Simulation summary

formula & space group & case & functional & atomic volume [Å³/atom] & measured \\
\hline
Ga4Al2As3Sb3 & P3m1 & - & DFT-LDA & 25.1 & - \\
AuHfTi & P-3m1 & - & GGA-PBEsol & 17.6 & - \\
Zn6SeTe5 & Pmm2 & - & r2SCAN+rVV10 & 27.1 & - \\
Ba3S2Se & P-3m1 & - & HSE06 hybrid DFT & 34.0 & - \\
Si3C & R3m & at 2.5 GPa & SevenNet-l3i5 (machine-learned potential) & 14.5 & - \\
CuAuY2 & P4/mmm & - & DFT-LDA & 20.7 & - \\
InScAl2Sb4 & I-4 & - & HSE06 hybrid DFT & 32.4 & - \\
Al5GaP5As & Cm & at 3 GPa & GGA-PBEsol & 20.1 & - \\
Ni2LaMgAs2 & P-3m1 & - & MS0 & 17.0 & - \\
Ta2Sn2O7 & C2/m & - & SevenNet-l3i5 (machine-learned potential) & 14.0 & Ta2Sn2O7 (Fd-3m): volume 13.08 Å³/atom (diffraction) \\
NiAuIn2 & R3m & - & HISS & 19.3 & - \\
Co4V4SiGe3 & P-43m & at 16 GPa & HSE06 hybrid DFT & 12.4 & - \\
GaRuSr2 & R3m & -1.5% isotropic strain within the (0001) plane & MS-PBEl & 32.6 & - \\
Ag2MgGeTe4 & I-4 & - & DFT-LDA & 30.3 & - \\
GaRh2Hf & Immm & - & HSE06 hybrid DFT & 15.3 & - \\
KBeAs & P-6m2 & - & GGA-PBEsol & 22.2 & - \\
MnGa2S2Se2 & P1 & - & SevenNet-l3i5 (machine-learned potential) & 24.1 & - \\
PtH2Br2 & Cmmm & - & rVV10 & 18.3 & - \\
cubic Laves phase Cr2Nb & - & -1.6% [001] uniaxial strain & LAK & 14.2 & unstrained Cr2Nb (Fd-3m): volume 14.13 Å³/atom (diffraction) \\
InPt2Y2 & Immm & - & r2SCAN meta-GGA & 22.0 & - \\
MgTe & F-43m & +1.2% [110] uniaxial strain & GGA-PBEsol & 33.4 & unstrained MgTe (P63mc): volume 32.42 Å³/atom (diffraction) \\
Pt2SeS & Fmmm & - & PET-MAD-S 1.6 (machine-learned potential) & 20.2 & - \\
Sr2OIBr & Ima2 & +1.5% biaxial strain in the (100) plane & r2SCAN+SOC & 30.9 & - \\
rock-salt ZrC & - & +3% isotropic strain within the (110) plane & MS-PBEl & 13.7 & unstrained ZrC (Fm-3m): volume 12.98 Å³/atom (298 K, diffraction) \\
ZrSi5N8 & R-3m & - & DFT-LDA & 9.1 & - \\
GaMnInF6 & P312 & - & PBEsol0 & 16.3 & - \\
Ga2STe2 & Imm2 & - & r2SCAN meta-GGA & 29.2 & - \\
CuSrF4 & I4/mcm & - & r2SCAN meta-GGA & 14.1 & volume 14.16 Å³/atom (diffraction) \\
Ir2B3 & P63/mmc & - & GGA-PBEsol & 10.0 & - \\
GaZn2LiS4 & I-42m & at 10 GPa & r2SCAN meta-GGA & 17.4 & - \\
Ga2AlCu6Mg3 & C2/m & - & PET-OMAD-S (machine-learned potential) & 13.8 & - \\
Zr2CdN & R-3m & - & DFT-LDA & 16.7 & - \\